Calculated properties

the HfZr2Ti3N6(100) surface (C2/m) (14.0 Å thick layer) was studied in PBEsol, where its N(E) within ~0.2 eV of E_F equals 0.417 states/eV per atom.
the ordered Zr0.5Ti0.5O2(100) surface (I-4m2) (7.8 Å thick layer) was studied in SevenNet-0 (machine-learned potential), where its surface energy γ equals 0.58 J m-2.
Within PBE0@PBE, the lanthanum yttrium oxide(010) surface (P21/m) (7.5 Å thick layer) is found to have an ionization energy of 5.82 eV.
A 2D sheet of gallium(III) nitride was studied in vdW-DF-cx, where its conduction band minimum below the vacuum level equals 3.03 eV.
Ti5RuAl10 (P4mm) was studied in PBEsol, where its N(E) within ~0.4 eV of E_F equals 0.534 states/eV per atom.
Within HSE06@PBE, BiSb3Se3Te3 (Cm) is found to have a theoretical direct band gap of 0.298 eV.
Within rev-vdW-DF2, a 2D sheet of epsilon-molybdenum(VI) oxide (2 layers thick) is found to have a cleaving energy of 0.28 J m-2.
Al-site Hg (next to 6 Al and 6 Nb) in Ti3Nb3Al2C4 (P3m1) (25% Hg substitution) was studied in WC, where its N(E) within ~0.4 eV of E_F equals 0.363 states/eV per atom.
Within PBE+U, Ba2SbVO6 (Fm-3m) is found to have a largest atomic spin magnetic moment of 1.955 μB.
Sb-site Sn (3-fold site) in a sheet of antimony sulfide (1 of 12 replaced) was studied in HSE06 (remark: doubtful), where its net magnetic moment of the simulation cell (spin only) equals 1 μB.
Within HSE06@PBE, the (010) surface of Y2HfSiO7 (Cm) (9.2 Å film) is found to have an ionization energy of 6.98 eV.
TaS4 (P4/mcc) was studied in PBEsol, where its N(E) within ~0.4 eV of E_F equals 0.229 states/eV per atom.
Within PBE, N-site S (next to 3 Mo and 3 Ti) in TiMo3N4 (P-6m2) (25% S substitution) is found to have a N(E) within ~0.4 eV of E_F of 0.445 states/eV per atom.
Within revPBE, the L10 NiFe(101) surface (12.3 Å thick layer) (remark: doubtful: it includes the strain energy of another functional's geometry) is found to have a surface energy γ of 1.98 J m-2.
3R-gallium(II) selenide was studied in HSE06@PBE, where its theoretical band gap E_g equals 1.40 eV. In experiments on it, the band gap is 2.0 eV.
Within MS2, a neutral C vacancy (site 1 of 5) in ordered Ge0.2Si0.8C (P3m1) (40-atom host supercell) is found to have a theoretical maximum gap around the Fermi energy of 0.695 eV and a theoretical electronic gap between occupied and empty levels of 0.223 eV.